Cs2RuZnC6N6 (space group Fm-3m) by HSE06 hybrid DFT → formation enthalpy -0.24 eV atom⁻¹
TiZnSi (space group Cmcm) by r2SCAN meta-GGA → average volume per atom 14.9 Å³ per atom
BaY (space group P$\bar{3}$m1) by DFT-LDA (remark: doubtful) → Fermi-surface average of v$_{F}$ 2.091 10⁵ m/s
magnesium monoxide (space group I4/m) by B3LYP → average volume per atom 14.2 Å³ per atom; vs experiment: MgO (Fm-3m): volume = 9.35 Å³/atom (300 K, diffraction)
Ta$_{4}$Rh$_{3}$Au (space group I4/mmm) by PET-OMat-S (machine-learned potential) → average volume per atom 16.2 Å³ per atom
ZrPtZn (space group Cmcm) by DFT-LDA → DOS near E$_{F}$ (about ±0.2 eV) 0.521 states/eV per atom
SiGe (space group Pmm2) by r2SCAN meta-GGA (remark: without LO-TO splitting) → ω$_{max}$(Γ) 477 1/cm; vs experiment: Si0.5Ge0.5 (diamond-type random alloy, Fd-3m): highest zone-centre phonon = 490 cm⁻¹ (film, 300 K, Raman scattering)
La$_{3}$Mg$_{2}$Ga (space group P$\bar{3}$m1), with the lattice vectors of La$_{3}$In$_{2}$Ga by r2SCAN meta-GGA → lowest Γ-point phonon frequency excluding acoustic modes (imaginary reported as negative) 49.24 1/cm
MgInAlSe4 (space group I-4), +1.5% biaxial strain in the (110) plane by r2SCAN meta-GGA → lowest Γ-point phonon frequency excluding acoustic modes (imaginary reported as negative) 69.32 1/cm, average high-frequency dielectric constant 5.279, n$_{avg}$ (long-wavelength limit, mean over directions) 2.297
L12 PtNi3 (space group Pm-3m), +2% biaxial strain in the (110) plane by r2SCAN meta-GGA → net magnetization 0.72 μB per atom; vs experiment: unstrained PtNi3 (Cu3Au type (L1_2), ordered, Pm-3m): saturation moment per atom = 0.38 μB (annealed, ordered; extrapolated to 0 K)
In2AsSb (space group I-42d) by DFT (PBEsol) → formation enthalpy -0.13 eV atom⁻¹
VPt (space group P4/mmm) by HSE12s → average volume per atom 13.8 Å³ per atom; vs experiment: volume = 14.08 Å³/atom (diffraction)
Cs2Cu2Cl2IBr (space group Amm2), +4.5% uniaxial strain along [001], other dimensions held by DFT (PBEsol) (remark: without LO-TO splitting) → ω$_{max}$(Γ) 244 1/cm
CsBrF2 (space group P63/mmc) by DFT (PBEsol) → ε$_{s}$ 5.6
Y$_{2}$InBiO$_{7}$ (space group Ama2) by SevenNet-0 (machine-learned potential) → polycrystalline shear modulus in the Voigt-Reuss-Hill approximation 58.19 GPa, E$_{VRH}$ 153.8 GPa, maximum zone-centre phonon frequency ω$_{max}$ of the modelled cell 685.0 1/cm, VRH Poisson's ratio 0.321, longitudinal sound velocity v$_{l}$ (polycrystalline) 5.777 km s⁻¹, speed of sound (shear waves, polycrystal) 2.966 km s⁻¹
AgCuCdSnSeS3 (space group P1), +3% biaxial strain in the (010) plane, other dimensions held by HISS → calculated minimum direct band gap 1.607 eV, strain energy per atom 16.63 meV atom⁻¹, average in-plane normal stress (+ tensile, − compressive) 3.514 GPa
KAlSeTe (space group I2$_{1}$2$_{1}$2$_{1}$) by SOGGA → calculated bandgap energy 2.38 eV
Al$_{3}$PAs$_{2}$ (space group I$\bar{4}$m2), (110) biaxial strain, ε = -0.8% by PBEsol0 → calculated bandgap energy 2.70 eV
SrCaMgAsSb (space group Cmc2$_{1}$) by vdW-DF3-opt2 → formation enthalpy -1.06 eV atom⁻¹
In$_{2}$GaAlAs$_{4}$ (space group R3m) by DFT (PBEsol) → lowest Γ-point phonon frequency excluding acoustic modes (imaginary reported as negative) 36.76 1/cm, average κ$_{L}$ at 300 K 16.08 W/(m·K), lattice contribution to the thermal conductivity normal to the c axis at 300 K 17.85 W/(m·K), isotropic average of the lattice thermal conductivity tensor at 300 K in the absence of isotopic disorder 16.13 W/(m·K)
BaSrCd$_{4}$In$_{2}$Ga$_{2}$ (space group Amm2) by HSE06 hybrid DFT → average volume per atom 26.6 Å³ per atom
CoNiCuAl$_{2}$ (space group P3m1), +3% [0001]/[1$\bar{1}$00] shear strain by r2SCAN meta-GGA (remark: without LO-TO splitting) → ω$_{max}$(Γ) 409 1/cm
TaMo$_{3}$Se$_{7}$Te (space group P3m1), under 1.5 GPa by rSCAN → DOS near E$_{F}$ (about ±0.4 eV) 0.219 states/eV per atom
Cr2Te3Se (space group P21) by r2SCAN meta-GGA → average distance between Se and its 4 nearest neighbours 2.735 angstrom, average distance between Te and its 4 nearest neighbours 2.817 angstrom